formula & symmetry & case & functional & remark & result & lab value \\
\hline
tetragonal Al2O6PbTi & P4/mmm & at 2.5 GPa & PBE & - & lattice constant a 3.693 Å; lattice constant c 7.430 Å; density 6.636 g/cm³; mean distance to the nearest neighbour 1.979 Å; shortest distance from Pb to its first shell of neighbours 2.612 Å; longest distance from Pb to its first shell of neighbours 2.826 Å & - \\
rhombohedral Cd5S7SeZn3 & R3m & - & PET-MAD-S 1.6 (machine-learned potential) & - & bulk modulus 62 GPa & - \\
monoclinic CoHfPZr & Pm & - & MACE-MPA-0 (machine-learned potential) & - & volume 16.3 Å³ per atom & - \\
HgZnTe2 & P3m1 & - & PBE & - & volume 33.1 Å³ per atom & - \\
MoSeTe & - & isolated sheet, ε_biax = +1.2% in plane & PBEsol & - & electron affinity 3.95 eV & - \\
orthorhombic GeNiTm & Pnma & - & PBE & - & volume 17.2 Å³ per atom & - \\
trigonal HfN3NbTi & P3m1 & - & PET-OMAD-S (machine-learned potential) & - & lowest optical phonon at the zone centre (negative if imaginary) 121.7 cm⁻¹ & - \\
tetragonal Al2Mo & P4/mmm & - & r²SCAN & - & volume 19.0 Å³ per atom & - \\
monoclinic Mg2O7Zn5 & Cm & - & PBEsol & - & volume 11.8 Å³ per atom & - \\
cubic BiRb3 & Fm-3m & ε_[111] = +0.75%, uniaxial & r²SCAN & - & lattice constant a 9.018 Å; density 4.215 g/cm³; mean distance to the nearest neighbour 3.897 Å; shortest distance from Bi to its first shell of neighbours 3.897 Å; longest distance from Bi to its first shell of neighbours 3.929 Å; mean transverse strain -0.083 % & unstrained BiRb3 (BiF3 type, Fm-3m): a = 8.98 Å (phase stable above 503 K); unstrained BiRb3 (cubic, Fm-3m): density = 4.27 g/cm³ (X-ray density) \\
rhombohedral Ge2SSe3Sn2 & R-3m & ε_biax = +2.4% in the (0001) plane, all other strains zero & PBEsol & - & mean distance to the nearest neighbour 2.869 Å; shortest distance from Se to its first shell of neighbours 2.845 Å; longest distance from Se to its first shell of neighbours 2.985 Å & - \\
Ca3Ag3AsP2 & P-62c & - & PET-OMat-S (machine-learned potential) & - & transverse speed of sound in a polycrystal 2.712 km/s; elastic Debye temperature 326.3 K & - \\
tetragonal HfO6Sr2Zr & P4/mmm & - & HSE03 & - & calculated band gap 4.76 eV & - \\
Mg5ZnO6 & Cmmm & - & PBE & doubtful: it includes the strain energy of another functional's geometry & formation energy -2.45 eV per atom & - \\
MnO2 & I41/amd & - & PBE & not the ground state & magnetic moment 1.00 μB per atom & - \\
tetragonal ordered Ga0.4Al0.6P & I-4m2 & - & GFN1-xTB (tight binding) & - & volume 21.8 Å³ per atom & - \\
tetragonal GaLiO2 & P4/mmm & - & MS2 & - & calculated smallest direct gap 0.982 eV & GaLiO2 (Pna21): band gap = 5.2 eV \\
hexagonal NbS8W3 & P-6m2 & -1.2% equibiaxial strain in (0001) & GFN1-xTB (tight binding) & - & volume 16.6 Å³ per atom & - \\
trigonal AlGaInP3 & P3m1 & +2% equibiaxial strain in (0001) & GW (G0W0@LDA) & - & calculated band gap 1.66 eV & - \\
fluorite MgF2 & Fm-3m & - & PBE & - & volume 10.4 Å³ per atom & MgF2 (P42/mnm): volume = 10.73 Å³/atom (diffraction) \\
ClK & - & at 2 GPa & PW91 & - & volume 29.1 Å³ per atom & ClK (Fm-3m) at ambient pressure: volume = 30.94 Å³/atom (diffraction) \\
hexagonal La2O2S & P-3m1 & +0.75% equibiaxial strain in (0001) & PBE & - & lowest optical phonon at the zone centre (negative if imaginary) 99.26 cm⁻¹; mean electronic relative permittivity 5.214 & unstrained La2O2S (P-3m1): electronic permittivity = 4.67 \\
rhombohedral Au3GaIn3Sb & R3m & - & MACE-MPA-0 (machine-learned potential) & - & lowest optical phonon at the zone centre (negative if imaginary) 24.43 cm⁻¹ & - \\
rhombohedral O3PbSn & R32 & - & PBE+D3(BJ) & doubtful: it includes the strain energy of another functional's geometry & formation energy -1.38 eV per atom & - \\